Computed values

formula & space group & system & method & remark & result & measured \\
\hline
Mn3Ni5 & Cmmm & neutral Ni vacancy, site 4e at 0.25 0.25 0, Ni-rich & r²SCAN & - & defect formation energy 1.83 eV & - \\
Zn$_{4}$P$_{6}$N$_{12}$Se & I$\bar{4}$3m, No. 217 & temp. 600 K & r²SCAN & - & lattice thermal conductivity of a polycrystal with 100 nm grains 5.0 W m⁻¹ K⁻¹; heat-capacity-weighted anharmonic linewidth (% of frequency) 1.5 & - \\
Na & Im-3m & - & rev-vdW-DF2 & - & modulus of elasticity in shear (isotropic) 2.75 GPa; E (polycrystalline average) 7.38 GPa; isotropic transverse contraction ratio 0.343; C11 8.7 GPa; C12 7.4 GPa; C13 7.4 GPa & shear modulus 1.7 GPa (295 K, acoustic), Young's modulus 6.8 GPa (bcc, 298 K), Poisson's ratio 0.342 (bcc), C11 7.41 GPa (300 K), C12 6.24 GPa (single crystal, 299 K, adiabatic) \\
platinum ditelluride (PtTe$_{2}$) & P6$_{3}$mc, No. 186 & - & r2SCAN+rVV10 & - & electric field gradient V$_{zz}$ at Pt 8.82 ×10²¹ V/m²; EFG asymmetry parameter η at the Pt site 0.00 & - \\
Ba$_{4}$PtAu intermetallic & C2/c, No. 15 & 197Au Mössbauer spectroscopy & r2SCAN+rVV10 & - & electric quadrupole splitting at the gold nucleus 0.35 mm/s; electric field gradient V$_{zz}$ at Au 3.23 ×10²¹ V/m²; EFG asymmetry parameter η at the Au site 0.44 & - \\
γ-Bi$_{2}$MoO$_{6}$ (100) with a tetragonal Pb$_{2}$ZrTiO$_{6}$ (100) [perovskite (110)] overlayer & - & - & r2SCAN+rVV10 & - & interfacial work of separation 1.60 J/m^2; dipole-induced potential shift at the interface -2.05 eV & - \\
lithium cobalt arsenide LiCoAs & P4/nmm, No. 129 & - & r²SCAN & - & first (lowest) plasmon energy 17.29 eV & - \\
CuAg$_{3}$Au$_{4}$ intermetallic & I4/mmm, No. 139 & - & r²SCAN & - & electric field gradient V$_{zz}$ at Au 6.12 ×10²¹ V/m²; EFG asymmetry parameter η at the Au site 0.25 & - \\
strontium copper silicide Sr$_{2}$CuSi & Amm2, No. 38 & - & r²SCAN & - & formation enthalpy -0.30 eV/atom & - \\
lanthanum niobium oxide LaNb$_{3}$O$_{9}$ & P2$_{1}$/m, No. 11 & hole transport & r2SCAN + spin-orbit coupling & The holes are so heavy that they may hop rather than move in bands, which the calculation assumes & peak thermoelectric power factor per relaxation time at 300 K 17 ×10¹⁰ W/(m K² s); peak thermoelectric power factor per relaxation time at 600 K 23 ×10¹⁰ W/(m K² s); peak thermoelectric power factor per relaxation time at 900 K 25 ×10¹⁰ W/(m K² s) & - \\
sodium silver copper fluoride NaAgCuF$_{5}$ & C2/c, No. 15 & - & r2SCAN shifted to the HSE06 gap & - & optical absorption coefficient for vertical transitions at a wavelength of 589 nm 14 per μm & - \\
strontium rhenium fluoride SrReF$_{6}$ & Fm$\bar{3}$m, No. 225 & - & r2SCAN + spin-orbit coupling & - & magneto-crystalline anisotropy energy density K$_{MCA}$ -0.12 MJ/m³; MAE -0.12 meV per magnetic atom & - \\
lanthanum scandium sulfide LaSc$_{3}$S$_{6}$ & P2$_{1}$/m, No. 11 & - & HSE06 + spin-orbit coupling & - & Seebeck coefficient at zero doping and T = 900 K 2 uV/K & - \\
Sn$_{0.75}$Ir$_{0.25}$O$_{2}$ & P4$_{2}$/mnm, No. 136 & configurationally random alloy & r²SCAN & - & enthalpy of mixing 42.5 meV atom⁻¹; solid-solution interaction parameter W 0.680 eV per shared site; net magnetic spin moment μ$_{spin}$ 0.08 μB per atom; excess volume relative to Vegard's law 0.5 % & - \\
AgNbTeO$_{6}$ & P$\bar{3}$1c, No. 163 & - & HSE06 + spin-orbit coupling & - & undoped electrical conductivity over relaxation time at 900 K 5.8e-05 ×10¹⁸ per Ω m s & - \\
AsTeSe$_{2}$ & P1, No. 1 & - & HSE06 + spin-orbit coupling & - & largest principal value of the undoped σ/τ tensor at 600 K 1.9e-05 ×10¹⁸ per Ω m s; σ/τ (no doping, second principal direction, T = 600 K) 1.2e-05 ×10¹⁸ per Ω m s; undoped σ/τ along the least conducting axis at 600 K 5.3e-06 ×10¹⁸ per Ω m s & - \\
Hf$_{6}$Fe$_{5}$Ir intermetallic & Cmmm, No. 65 & 193Ir Mössbauer spectroscopy & r²SCAN & - & electric quadrupole splitting at the iridium nucleus -1.13 mm/s; electric field gradient V$_{zz}$ at Ir -7.24 ×10²¹ V/m²; EFG asymmetry parameter η at the Ir site 0.25 & - \\
PbAs$_{2}$O$_{6}$ & P$\bar{3}$1m, No. 162 & W incorporated on the As sublattice (W$_\text{As}$) & r2SCAN with HSE06 band edges & - & zero-phonon transition energy for hole capture by the q = 0 defect 2.34 eV & - \\
Ag3PdF7 & Cm & - & r2SCAN shifted to the HSE06 gap & - & optical absorption coefficient for vertical transitions at a wavelength of 589 nm 31 per μm & - \\
LaPdAuGa$_{2}$ intermetallic & P4/nmm, No. 129 & 197Au Mössbauer spectroscopy & r²SCAN & - & electric quadrupole splitting at the gold nucleus 0.28 mm/s; electric field gradient V$_{zz}$ at Au 2.61 ×10²¹ V/m²; EFG asymmetry parameter η at the Au site 0.00 & - \\
rhombohedral CuRhO$_{2}$ (10$\bar{1}$4) with a cubic Li$_{2}$AgSb (110) overlayer & - & - & r2SCAN+rVV10 & - & interfacial work of separation 1.96 J/m^2 & - \\
FePd6Pt5 & Immm & - & r2SCAN + spin-orbit coupling & - & magneto-crystalline anisotropy energy density K$_{MCA}$ 0.27 MJ/m³; MAE 0.30 meV per magnetic atom & - \\
rhodium platinum indium boride Rh$_{4}$Pt$_{2}$In$_{2}$B & I4/mmm, No. 139 & - & r²SCAN & - & first (lowest) plasmon energy 21.78 eV; bandwidth of hyperbolic dispersion 0.00 eV & - \\
iridium molybdenum oxide IrMoO$_{6}$ & P2$_{1}$/c, No. 14 & 193Ir Mössbauer spectroscopy & r²SCAN & - & electric quadrupole splitting at the iridium nucleus -0.10 mm/s; electric field gradient V$_{zz}$ at Ir -0.63 ×10²¹ V/m²; EFG asymmetry parameter η at the Ir site 0.49 & - \\
CrSbSe$_{2}$ & R$\bar{3}$m, No. 166 & - & r2SCAN + spin-orbit coupling & - & magneto-crystalline anisotropy energy density K$_{MCA}$ -0.028 MJ/m³; MAE -0.017 meV per magnetic atom & - \\
BaB$_{2}$S$_{3}$O$_{13}$ & Pnma, No. 62 & temp. 300 K & r²SCAN & - & phonon thermal conductivity along the a axis 1.6 W m⁻¹ K⁻¹; phonon thermal conductivity along b 1.0 W m⁻¹ K⁻¹; phonon thermal conductivity parallel to c 2.7 W m⁻¹ K⁻¹ & - \\
Au$_{2}$Ge$_{2}$Bi & I4/mmm, No. 139 & - & r²SCAN & - & electric field gradient V$_{zz}$ at Au -14.0 ×10²¹ V/m²; EFG asymmetry parameter η at the Au site 0.00; Au NQCC (absolute value) 185 MHz; highest Au NQR frequency 92.3 MHz & - \\
a-O$_{60}$Zn$_{20}$Sn$_{20}$ & - & Co interstitial defect (Co$_\text{i}$), site-to-site average & r²SCAN & the same calculation in HSE06 failed its lab check; a learned potential made the glass; only 3 of 6 sites gave a value & (2+/+) double donor level above the valence band 2.10 eV & - \\
Pt (100)–GeSe monolayer interface & - & - & r2SCAN+rVV10 & the sheet didn't stay whole & height of the monolayer above the substrate surface 1.875 angstrom & - \\
Sr2ScRhO6 & Fm-3m & - & r²SCAN & - & spin-wave stiffness 238 meV Å²; A$_{exch}$ 1.5 pJ/m & - \\
BaZrN2 & P4/nmm & Zr on Ba's site & r2SCAN with HSE06 band edges & further charges may be stable & (+/0) donor level above the valence band 2.06 eV & - \\
ZnIrTeO$_{6}$ & P$\bar{3}$1c, No. 163 & - & r²SCAN & - & magnitude of m$_{s}$(Ir) with SOC 0.22 μB & - \\